First-principles data

formula	space group	case	method	result	expt.
Fe-Co-Ni compound Fe2CoNi	P4/mmm	-	DFT (r2SCAN)	total magnetic moment per atom 2.17 μB per atom	-
CaO6P2Ti	P-1	-	r2SCAN+U	density ρ 3.09 g/cm³; decomposition energy (negative if stable) 124 meV atom⁻¹	-
Mg2Zn2NiO5	R-3m	-	r2SCAN+U	heat of formation -2.10 eV/atom	-
FeLaN3SiSrTi	P4/nmm	-	DFT-PBEsol	computed band gap 0.00 eV	-
IrTaO5 (iridium tantalum oxide)	P2_1/c	-	r2SCAN+rVV10	computed band gap 0.00 eV	-
GeO6Sr2Tc	Fm-3m	-	DFT (r2SCAN)	total magnetic moment per atom 0.00 μB per atom	-
Ca2LaGaS5 (calcium lanthanum gallium sulfide)	Pnma	-	DFT (r2SCAN)	V/N 23.1 Å³ per atom	-
WSe2 (tungsten diselenide)	Pnma	(001) slab	DFT (r2SCAN)	work function Φ 5.23 eV	WSe2 (layered bulk crystal, P63/mmc): work function = 4.36 eV ((001) face, XPS secondary electron cutoff)
half-Heusler BiNiY	-	-	r2SCAN, harmonic	r2SCAN frequency of the lowest optical mode at Γ (negative values denote imaginary frequencies) 148 1/cm; max. phonon frequency at q = 0 (r2SCAN, without NAC) 180 1/cm; ω_min at cell-doubling q-points (r2SCAN, negative if imaginary) 73 1/cm; wavenumber of the largest imaginary mode at the r²SCAN level (written as negative, 0 if absent) 0 1/cm; highest phonon frequency calculated with r2SCAN 195 1/cm; ⟨ω_ph⟩ (r2SCAN) 134 1/cm	-
In2O7W	Pna2_1	spin-paired calculation	r2SCAN+rVV10	heat of formation -1.72 eV/atom	-
Bi2CaO6Si	P1	-	DFT (r2SCAN)	heat of formation -2.27 eV/atom	-
Cu3InO6 (copper indium oxide)	P2_1/c	-	DFT (r2SCAN)	total magnetic moment per atom 0.00 μB per atom	-
K4FeTe3	Cmc21	-	DFT (r2SCAN)	heat of formation -0.91 eV/atom	-
NiMnPtO5	P-1	-	r2SCAN+U	total magnetic moment per atom 0.00 μB per atom	-
Ti4Mn4H (titanium manganese hydride)	I4/mmm	-	DFT (r2SCAN)	heat of formation -0.16 eV/atom	-
CdAu2SiTe4	I-42m	-	r2SCAN+rVV10	V/N 30.4 Å³ per atom	-
FeNbTe2 (iron niobium telluride)	Pmna	-	r2SCAN+rVV10	V/N 23.6 Å³ per atom	volume = 22.38 Å³/atom (diffraction)
CsK2LiGe2Si2	Cmcm	(100) surface	DFT (r2SCAN)	ionisation energy 2.53 eV	-
InMoO3 (indium molybdenum oxide)	R32	-	r2SCAN+U	density ρ 6.91 g/cm³	-
O6SSr3	P-1	-	DFT (r2SCAN)	V/N 15.9 Å³ per atom	-
MnO (manganese(II) oxide)	P-6m2	-	r2SCAN+U	density ρ 3.42 g/cm³; decomposition energy (negative if stable) 362 meV atom⁻¹	MnO (Fm-3m): density = 5.4 g/cm³ (298 K)
Zn4Te3Se	I-42m	-	r2SCAN's harmonic phonons, and in part a learned potential's expansion of a structure that it relaxed and DFT didn't	band-gap ZPR with r2SCAN phonons -60 meV; vibrational correction to the static bandgap at 300 K from r2SCAN lattice dynamics -148 meV; temperature coefficient of the bandgap dE_g/dT around 300 K using r2SCAN phonons -0.422 meV/K	-
Ru3Pd	Cmcm	-	DFT (r2SCAN)	total magnetic moment per atom 0.00 μB per atom	-
CaNiPd2	P4/mmm	-	DFT-PBEsol	shear modulus 45 GPa; Young's modulus 118 GPa	-